First-principles data

Crystal, Symmetry, measured, Method, Result
Sr2CaSbN, P4/mmm, -, r2SCAN+rVV10, "me* (DOS) 0.20 m_e; conduction-band effective DOS at 300 K 2.2e+18 per cm³; energy offset of the second conduction band from the first 0.15 eV; effective mass of a hole (m*h) 0.38 m_e; m*_DOS,h 0.56 m_e; valence-band effective DOS at 300 K 1.1e+19 per cm³"
HfMn2, R-3m, -, DFT (r2SCAN), lightness (L*) 79; a* 1; b* value 1; colour coordinate C* (CIELAB) 2
Ra2LuPaO6, Fm-3m, -, hybrid DFT (HSE06), calculated direct band gap 5.43 eV; calculated fundamental gap including spin–orbit effects 5.08 eV; calculated spin-orbit-corrected direct band-gap energy 5.15 eV
Ba3MnTi2O8, P-3m1, -, r2SCAN+U, "me* (DOS) 1.8 m_e; conduction-band effective DOS at 300 K 5.9e+19 per cm³; ΔE to next CB (same spin) 0.00 eV; absolute energy difference between the majority- and minority-spin conduction band edges 0.09 eV; m*_DOS,h 31 m_e; valence-band effective DOS at 300 K 4.4e+21 per cm³"
In2SiS3, P-1, -, r2SCAN+rVV10, single-crystal elastic constant C45 -0.5 GPa; single-crystal elastic constant C46 1.4 GPa; single-crystal elastic constant C56 -0.2 GPa
Ra2Al2O5, Ima2, -, DFT (r2SCAN), Vzz(Ra) 43.2 ×10²¹ V/m²; radium electric field gradient (EFG) asymmetry parameter 0.17
Y4ScIn5, P4/mmm, -, DFT (r2SCAN), width of the photon-energy range with hyperbolic dispersion 0.00 eV; avg. Im ε_inter for λ from 800 to 2500 nm 34
ordered SnSe0.5S0.5, Pmn2_1, -, r2SCAN+rVV10, number of electrons in occupied 5s states per Sn atom 1.8; occupied Sn 5s band center relative to the valence band maximum -5.87 eV; number of electrons in occupied 5p states per Sn atom 1.8; number of electrons in occupied 4p states per Se atom 4.5; occupied Se 4p band center relative to the valence band maximum -2.98 eV; number of electrons in occupied 3p states per S atom 4.6
Na4Ce3MnSe8, R-3m, -, r2SCAN+rVV10, mean atomic volume 25.8 Å^3/atom
CsGdCl4, P-1, -, r2SCAN+rVV10, formation enthalpy -2.61 eV/atom
Na3MoO4Cl, P4/nmm, -, DFT (r2SCAN), first-order pressure coefficient of the electronic gap -2.5 meV/GPa; calculated ∂Eg/∂(ln V) 0.10 eV; calculated hydrostatic deformation potential of the lowest direct gap (dE/d ln V) -0.22 eV; bulk modulus B 39.6 GPa
Y2MoRu3, R-3m, -, DFT (r2SCAN), width of the photon-energy range with hyperbolic dispersion 0.00 eV; avg. Im ε_inter for λ from 800 to 2500 nm 44
CaIn2S4, Cccm, "CaIn2S4 (Fd-3m): optical gap 2.03 eV (powder, direct, hydrothermal microspheres, UV-Vis DRS Tauc plot)", DFT (r2SCAN), calculated band gap Eg 2.61 eV
C2H6N4S, C2/c, "volume 9.82 Å³/atom (295 K, diffraction)", r2SCAN+rVV10, mean atomic volume 9.2 Å^3/atom
YIn2Ga, P4/mmm, -, DFT (r2SCAN), average QTAIM atomic volume of Y 16.6 Å3; average QTAIM atomic volume of In 25.5 Å3; average QTAIM atomic volume of Ga 23.7 Å3
Cs2AgAl3F12, R-3m, -, r2SCAN shifted to the HSE06 gap, static refractive index n(0) 1.46; high-frequency dielectric constant ε∞ 2.12; n(589 nm) 1.46; birefringence Δn at long wavelengths 0.002; birefringence (λ = 589 nm) 0.002; Abbe number 100